Calculated properties

With PBEsol, we obtain for Si: silicon with 1 As and 1 B added, and 1 Si removed, in charge state +1, structure 530ccc an energy relative to the starting structure of -0.81 eV. Calculations on Si(111) with mixed H/P/SH termination (1/3 ML each) under +0.5% strain with hybrid DFT (HSE06) yield a depth of the valence band maximum below the vacuum level of 5.44 eV and an electron affinity (EA) of 4.35 eV. With DD-RSH-CAM with spin-orbit coupling, we obtain for PbMgI4 (space group P2/m) a calculated difference between the lowest direct and fundamental band gaps (E_dir − Eg) in DD-RSH-CAM of 0.26 eV. With r2SCAN+D4, we obtain for tungsten(VI) dichloride dioxide (space group Pmc21, no. 26) a total magnetic moment per atom of 0.0 Bohr magnetons per atom. With PET-MAD, we obtain for the NaRu6P4 (10-11) surface (space group P-6m2, no. 187) a transition-state energy for N2 dissociation (MLIP energies and geometries) of 0.36 eV, a MLIP molecular adsorption energy of N2 (MLIP-relaxed structures) of -1.09 eV and a N2 dissociation final-state energy EFS (adjacent fragments, ML potential energies and geometries) of -0.28 eV. With PBE perturbation theory, we obtain for SiGeO4-LAU (2 CF2 bridges) a refraction index of 1.508. With optB86b-vdW, we obtain for Ca2Ga2Se2S3 (space group P-3m1, no. 164) an atomic volume of 24 Å^3/atom. Calculations on tungsten(VI) oxide (space group P63cm, no. 185) with r2SCAN+rVV10 yield an atomic volume of 15 Å^3/atom. Experimentally, WO3 (P21/c) has a volume of 13.24 Å³/atom (diffraction). Calculations on cubic BN, doped with 10^18.4 cm⁻³ Be, grown at 1700 °C with anion share 1 and 10^0 bar of hydrogen with r2SCAN (remark: hydrogen from H2 or its compound with the anion, whichever gives it the lower chemical potential; an upper limit) yield a log10 of the compensating charge concentration in cm⁻³ of 12. Calculations on 4H-SiC with aluminum doping of 10^19.2 cm⁻³ for a growth temperature of 2000 °C and an anion share of 1 with HSE06 with charged-cell correction yield an acceptor level EA of 0.213 eV. Calculations on SrRe2P2 (space group I4/mmm, no. 139) with DFT (r2SCAN) yield a density of 9.08 g/cc, an atomisation energy per atom of 5.30 eV per atom and a density of states at the Fermi level of 0.666 per eV per atom. With DFT (r2SCAN), we obtain for half-Heusler LiMgSb a density of 3.48 g/cc, an energy relative to competing phases of -85 meV/atom and an atomisation energy per atom of 2.65 eV per atom. With vdW-DF3-opt2, we obtain for As4XeKrO6 (space group P1, no. 1) an atomic volume of 23 Å^3/atom. With r2SCAN+rVV10, we obtain for TiOBr2 (space group Imm2) a total magnetic moment per atom of 0.0 Bohr magnetons per atom. With the study of a defect (r2SCAN+rVV10, against HSE06's band edges), we obtain for interstitial H in vacancy-ordered double perovskite Rb2TeCl6 (space group Fm-3m) a defect formation energy E_f (EF at midgap, most favorable chemical potentials) of 1.56 eV and a ΔE_form(H_i, q = +1) at the VBM of -0.03 eV. Calculations on cadmium-doped InSe (10^17.28 cm⁻³) codoped with tellurium (10^20.5 cm⁻³) and grown at T = 650 °C with anion share 0.71 with r2SCAN yield a log10 of the hole concentration in cm⁻³ of 17.17, a log10 of the compensating charge concentration in cm⁻³ of 15.78, a log₁₀ of the solute saturation concentration in cm⁻³ of 18.29 and a chemical-potential supersaturation of -0.170 eV.